DFT results

Q: What does WC give for Ba2In2O5 [Ima2] (+2% uniaxial strain along [100]) (remark: doubtful)?
A: The hole eff. mass (directional harmonic avg.) is 0.719 mₑ.

Q: What does DFT (PBE) give for HfSiC$_{2}$ [P3m1] (+1.5% biaxial strain in the (0001) plane) (remark: doubtful)?
A: The hole eff. mass (directional harmonic avg.) is 2.048 mₑ and the energy difference ΔE with respect to the unstrained lattice is 5.981 meV/atom.

Q: What does PBEsol+D3 give for CuSbBr$_{4}$ [P2/m] (remark: doubtful)?
A: The hole eff. mass (directional harmonic avg.) is 1.068 mₑ.

Q: What does DFT-LDA give for defect chalcopyrite mercury selenogallate?
A: The hole eff. mass (directional harmonic avg.) is 0.200 mₑ.

Q: What does AM05 give for SnSiO4 [P2] (remark: doubtful)?
A: The hole eff. mass (directional harmonic avg.) is 5.284 mₑ.

Q: What does DFT (PBEsol) give for GaScAl2O6 [R3] (-2.25% biaxial strain in the (0001) plane) (remark: doubtful)?
A: The hole eff. mass (directional harmonic avg.) is 1.655 mₑ.

Q: What does DFT-LDA give for Na$_{3}$AsSe$_{3}$ [P2$_{1}$3] (-1.2% biaxial strain in the (001) plane) (remark: doubtful: the k-points may have missed a band edge, or a crossing of bands)?
A: The hole eff. mass (directional harmonic avg.) is 1.817 mₑ.

Task: estimate the r2SCAN meta-GGA result for Pb$_{2}$ZrSnO$_{6}$ [P4mm].
Answer: hole eff. mass (directional harmonic avg.) 0.674 mₑ

Q: What does DFT (PBEsol) give for caesium lead fluoride (CsPbF$_{3}$) [Pm-3m] (on the lattice of CsCaF3)?
A: The hole eff. mass (directional harmonic avg.) is 0.190 mₑ.

Q: What does DFT (PBE) give for LiLa2RuO6 [P21/c]?
A: The hole eff. mass (directional harmonic avg.) is 2.267 mₑ and the largest local magnetic moment (spin contribution) is 1.482 μ_B.
When it is measured, the ordered moment is 2.2 μB (powder, for Ru, neutron diffraction).

Q: What does DFT (PBE) give for SnSiGeO6 [P1] (-1.5% biaxial strain in the (001) plane) (remark: doubtful)?
A: The hole eff. mass (directional harmonic avg.) is 4.241 mₑ.

Q: What does PBE+D3(BJ) give for antimony sulphoiodide (SbSI) [Pnma] (+3% shear strain between [010] and [100])?
A: The hole eff. mass (directional harmonic avg.) is 0.483 mₑ, the energy difference ΔE with respect to the unstrained lattice is 0.889 meV/atom and the σ$_{shear}$ is 0.332 GPa.

Task: estimate the DFT (PBE) result for Mg$_{3}$Be$_{3}$Zn$_{2}$S$_{8}$ [C2/m] (at 8 GPa).
Answer: hole eff. mass (directional harmonic avg.) 0.558 mₑ

Task: estimate the DFT (PBEsol) result for Ga$_{8}$P$_{3}$As$_{5}$ [Amm2].
Answer: hole eff. mass (directional harmonic avg.) 0.136 mₑ

Task: estimate the revTPSS result for β-tetrabromogermane (at 2 GPa) (remark: doubtful).
Answer: hole eff. mass (directional harmonic avg.) 1.028 mₑ

Task: estimate the r2SCAN meta-GGA result for Pb$_{2}$HfTiO$_{6}$ [P4/mmm].
Answer: hole eff. mass (directional harmonic avg.) 0.480 mₑ

Q: What does DFT (PBE) give for Hf$_{2}$TiS$_{6}$ [P-3m1]?
A: The hole eff. mass (directional harmonic avg.) is 0.599 mₑ.

Task: estimate the DFT (PBEsol) result for Pb$_{3}$HfTi$_{2}$O$_{9}$ [Cmmm] (at 6 GPa).
Answer: hole eff. mass (directional harmonic avg.) 0.430 mₑ

Task: estimate the LAK result for Cs2CdPbBr6 [Fm-3m].
Answer: hole eff. mass (directional harmonic avg.) 0.561 mₑ

Task: estimate the DFT-LDA result for AlBN$_{2}$ [Pmmn] (remark: doubtful).
Answer: hole eff. mass (directional harmonic avg.) 1.017 mₑ

Task: estimate the DFT (PBEsol) result for Li$_{4}$Br$_{3}$Cl [Pm-3m] (+3.38% shear strain between [001] and [110]).
Answer: hole eff. mass (directional harmonic avg.) 0.878 mₑ, energy difference ΔE with respect to the unstrained lattice 1.411 meV/atom and σ$_{shear}$ 0.705 GPa

Q: What does LAK give for α-Al2O3 [R-3c] (-3.6% biaxial strain in the (0001) plane, other dimensions held)?
A: The hole eff. mass (directional harmonic avg.) is 1.250 mₑ.

Q: What does DFT (PBE) give for HfSi$_{2}$O$_{6}$ [C222] (remark: doubtful)?
A: The hole eff. mass (directional harmonic avg.) is 2.049 mₑ.

Q: What does PBE+D3(BJ) give for AuCu3O2 [R-3m]?
A: The hole eff. mass (directional harmonic avg.) is 0.797 mₑ.